Simulation summary

As measured, AlTaO4 (C2/m) has a volume of 11.73 Å³/atom (diffraction). Calculations on AlTaO4 (aluminium tantalate) (R-3m, rhombohedral) with PET-OMat-S+D3(BJ) (machine-learned potential) yield a volume of 10 Å3/atom.
With GGA-PBE, we obtain for Ni4AuCuSn2 (R-3m) a volume of 14 Å3/atom.